At the r²SCAN level, Ca2La3Ge5 [Cmcm] shows a volume of 26.1 Å³ per atom.
According to r²SCAN, Ni5B3 [Cmcm, no. 63] has a volume of 8.5 Å³ per atom.
According to r2SCAN+rVV10, Ge5C2F2 [P1, no. 1] has a volume of 18.0 Å³ per atom.
At the r²SCAN level, Ag3InGeO5 [P2/c, no. 13] shows a volume of 13.5 Å³ per atom.
At the r2SCAN+rVV10 level, PtCu2P2 [Pca21] shows a volume of 13.9 Å³ per atom.
According to r²SCAN, FePdPt [P3m1] has a volume of 14.3 Å³ per atom.
At the r²SCAN level, CaAuOF [R3m, no. 160] shows a volume of 17.3 Å³ per atom.
At the r2SCAN+rVV10 level, MgSc2WTe6 [P1, no. 1] shows a volume of 28.8 Å³ per atom.
At the r²SCAN level, MgWN2 [P6_3/mmc, no. 194] shows a volume of 9.7 Å³ per atom.
At the r2SCAN+rVV10 level, SnMo3SiN5 [P-3, no. 147] shows a volume of 13.0 Å³ per atom.
According to r²SCAN, ZrGe2N4 [Pm, no. 6] has a volume of 12.6 Å³ per atom.
At the r²SCAN level, Ba2CuInS4 [P2_1/c, no. 14] shows a volume of 27.3 Å³ per atom.
At the r2SCAN+rVV10 level, Pb3O2 [R-3m] shows a volume of 24.2 Å³ per atom.
According to r²SCAN, Mg2O [P4/nmm] has a volume of 13.5 Å³ per atom.
At the HSE level, MgInAlSiAs4 [I-4, no. 82] shows a volume of 24.4 Å³ per atom.
At the r²SCAN level, BaCaSn2Sb4 [P21/m] shows a volume of 33.8 Å³ per atom.
At the r2SCAN+U level, Ni2FeRuO6 [R3, no. 146] shows a volume of 10.1 Å³ per atom.
According to r²SCAN, SrInO2(NO2) [P4bm, no. 100] has a volume of 14.6 Å³ per atom.
According to r2SCAN+rVV10, CoPt2Te4 [P-3m1, no. 164] has a volume of 23.1 Å³ per atom.
According to r²SCAN, Ba2(AsO4)F [C2/m, no. 12] has a volume of 16.6 Å³ per atom.
At the r2SCAN+rVV10 level, KNbSe2 [Cm, no. 8] shows a volume of 23.6 Å³ per atom. Experimentally, KNbSe2 (P63/mmc) has a volume of 22.34 Å³/atom (diffraction).
At the r2SCAN+U level, Mg2CoSe3 [Imm2, no. 44] shows a volume of 21.2 Å³ per atom.
At the r2SCAN+rVV10 level, SrGe4 [R-3m, no. 166] shows a volume of 24.3 Å³ per atom.
According to r2SCAN+rVV10, GeBPO5 [P21/c] has a volume of 11.6 Å³ per atom.